First-principles data

- Ti2Ni2Cu2InAl [P-4m2], neutral Cu_Ti center (14-fold site), 32-site supercell: r²SCAN avg. 1NN radial relaxation around the defect (+ outward, − inward) 0.009 Å, largest host-atom relaxation distance 0.088 Å
- ScPdSi [P31m], neutral V_Pd center, 27-atom supercell, referenced to the pure elements: r²SCAN formation energy 2.74 eV
- Al2PAs [C222]: r²SCAN lattice parameter along the a axis 5.580 Å, cell length b 16.73 Å, unit-cell edge length c 5.572 Å
- ordered Ta0.75Nb0.25P [Imm2], neutral V_P center (next to 2 Nb and 4 Ta), 32-site supercell: r²SCAN avg. 1NN radial relaxation around the defect (+ outward, − inward) 0.016 Å, largest host-atom relaxation distance 0.057 Å
- VW2B2 [P4/mbm], neutral H_i center, 30-site supercell: PBEsol N(E) within ~0.4 eV of EF 0.461 states/eV per atom
- In2Al2N3P [Pm], neutral V_In center (next to 2 N and 2 P), biaxial ε∥ = -2.4%, (001) plane in the ordered lattice's basis, cell size 32 atoms: PBEsol avg. 1NN radial relaxation around the defect (+ outward, − inward) -0.293 Å, largest host-atom relaxation distance 0.674 Å
- Cu2GeS2Te [Imm2]: r²SCAN harmonic mean of the directional hole effective masses 0.240 mₑ
- CdHgSeTe [R3m], (11-20) face, 4.5 Å thick film: r²SCAN electron affinity χ 3.81 eV
- ZrI2Cl [Amm2], neutral I vacancy (site 3 of 3), 32-atom cell: rVV10 N(E) within ~0.4 eV of EF 0.708 states/eV per atom
- La3CSb [Pm-3m], Y_La center, 1 of 24 replaced: PBEsol ΔE_sub -0.12 eV
- MnFe5Ni [I4mm]: PBEsol (remark: doubtful) average volume per atom 10.7 Å³ per atom
- V2Ru2Ga [Cmcm], (110) face, 11.9 Å thick film: PBEsol work function 3.88 eV
- Co4AgSe8 [F-43m], (001) face, 5.0 Å thick film: PBEsol N(E) within ~0.2 eV of EF 0.944 states/eV per atom
- SrGe2I6 [C2/m]: LDA electron band mass 0.45 mₑ
- K3NaZn2Sn2 [Pm], Cs_K center (site 3 of 3), 1 of 12 replaced: HSE06 ΔE_sub 0.12 eV
- rhombohedral neodymium oxide fluoride, (0001) face, 6.5 Å thick film: PET-OMat-S+D3(BJ) (machine-learned potential) surface energy per unit area 1.13 J m⁻²
- MnFe2Ni2 [R-3m]: r²SCAN lattice parameter along the a axis 4.116 Å, unit-cell edge length c 12.22 Å, crystallographic density Dx 7.892 g/cm3, mean nearest-neighbor separation 2.394 Å, minimum atomic pair distance r_min 2.319 Å
- Mg2YAg [Cmcm], neutral V_Mg center, 32-atom supercell, referenced to the pure elements: r²SCAN+SOC (remark: doubtful: it includes the strain energy of another functional's geometry) formation energy 1.57 eV
- Hf3Ta2NbN6 [P3m1], C substituting for N (site 4 of 6), 1 in 24: r²SCAN lattice parameter along the a axis 3.047 Å, unit-cell edge length c 16.57 Å, mean dopant-site bond length (CN = 6) 2.229 Å, change in average atomic volume 0.231 %
- Pd6Sn2P [P31m], As substituting for Sn, 1 in 12: SevenNet-l3i5 (machine-learned potential) ΔE_sub 0.47 eV
- Ga3Al3PAs5 [Pmm2], neutral P_Al center (site 1 of 2), 24-atom supercell, referenced to the pure elements: PBEsol formation energy 2.54 eV
- TaAlCo2Cu2 [Imm2]: AM05 (remark: doubtful: it includes the strain energy of another functional's geometry) energy relative to the composition-weighted average of TaAlCo4 and TaAlCu4 in their F-43m forms -2.838 meV atom⁻¹
- ordered In1.5Ga0.5S3 [P1]: r²SCAN electron band mass 0.24 mₑ
- Cu2TiTe3 [P21/m]: r²SCAN+D3(BJ) lattice parameter along the a axis 7.498 Å, cell length b 3.844 Å, unit-cell edge length c 10.34 Å, crystallographic density Dx 6.436 g/cm3, mean nearest-neighbor separation 2.589 Å, lattice parameter β (conventional cell) 105.0 deg
- Mo3GaSe3 [P63/m], Pb_Ga center, 1 of 4 replaced: PBEsol+DMFT largest paramagnetic-state d-shell local moment at long times 0.081 Bohr magnetons, maximum equal-time d-shell moment 1.710 Bohr magnetons
- Ni3Bi2Se2 [I213], P_Se center, 1 of 8 replaced: PBEsol N(E) within ~0.4 eV of EF 0.424 states/eV per atom
- Hg14Zn2AsTe15 [Cm]: HSE06 calculated energy of the lowest unoccupied state relative to the highest occupied state 0.000 eV
- Ti2Ni9Zn [P4/mmm], neutral Zn vacancy, 48-atom cell: r²SCAN N(E) within ~0.4 eV of EF 0.651 states/eV per atom, spin polarization near EF -43.70 %, total magnetic moment per cell 6.564 Bohr magnetons, maximum local spin moment 0.591 Bohr magnetons
- Fe3Pt [Pm-3n]: TASK N(E) within ~0.4 eV of EF 0.482 states/eV per atom, spin polarization near EF -48.27 %, maximum local spin moment 3.142 Bohr magnetons [measured: Fe3Pt (Pm-3m): ordered moment 2.7 μB (for Fe)]
- niobium hemicarbide (Nb2C) [Pnma], Sc_Nb center (site 2 of 2), 1 of 16 replaced: HSE06 N(E) within ~0.4 eV of EF 0.352 states/eV per atom
- Sr2MgCu3As4 [C222], Au substituting for Cu (5-fold site), 1 in 9: MGGAC N(E) within ~0.4 eV of EF 0.124 states/eV per atom
- Ag4Al7 [P1], Mg_Ag center (site 2 of 4), 1 of 12 replaced: PBEsol ΔE_sub 0.02 eV